Calculated properties

Q: What does rVV10 give for WMoTe₄ (Pmn2₁, No. 31)?
A: The calculated energy band gap is 0.00 eV.

Q: What does PBE give for NaCl-type gallium(III) nitride?
A: The calculated energy band gap is 0.38 eV.
In the lab, GaN (wurtzite, P63mc) shows a band gap of 3.39 eV (298 K).

Q: What does PBE give for a thin film exposing the (010) face of TaWSi₄ (approximately 8 Å in thickness, {001}-oriented in the parent tetragonal frame, aluminum in place of the outermost silicon)?
A: The calculated energy band gap is 0.00 eV.

Q: What does HSE06 give for α-cristobalite silicon dioxide?
A: The calculated energy band gap is 7.25 eV.
In the lab, SiO2 (P3221) shows an optical gap of 8.5 eV (the onset of absorption, not the exciton's peak, at 80 K, by optical absorption, on a single crystal).

Task: estimate the PBEsol result for a two-dimensional crystal of SiGe₃H.
Answer: calculated energy band gap 0.31 eV

Task: estimate the PBE result for Hf₃TiS₈ (P3̄m1, No. 164).
Answer: calculated energy band gap 0.38 eV

Q: What does LAK give for lanthanum tantalate (P2/c, No. 13)?
A: The calculated energy band gap is 4.59 eV.

Task: estimate the PBEsol result for InGaO₃ (R3c, No. 161).
Answer: calculated energy band gap 1.39 eV
Measurements on InGaO3 (β-Ga2O3 type, C2/m) find a band gap of 3.3 eV (approximate).